First-principles data

formula  symmetry  experiment  functional  remark  result
monoclinic AuCr2GaO4  C2/m  -  PBEsol  not the ground state  lattice constant a 12.63 Å; lattice constant b 2.928 Å; lattice constant c 5.020 Å; density 7.850 g/cm³; mean distance to the nearest neighbour 1.997 Å; β of the conventional cell 97.79 °
monoclinic ordered Ta1.6Nb0.4C  C2/m  -  r²SCAN+rVV10  -  volume 14 Å³ per atom
cubic BaSnO3  -  volume 13.87 Å³/atom (diffraction)  PET-OMat-S (machine-learned potential)  -  volume 15 Å³ per atom
hexagonal AgZnSi  P-6m2  -  PET-MAD-S 1.6 (machine-learned potential)  without LO-TO splitting  highest zone-center phonon frequency 329 cm⁻¹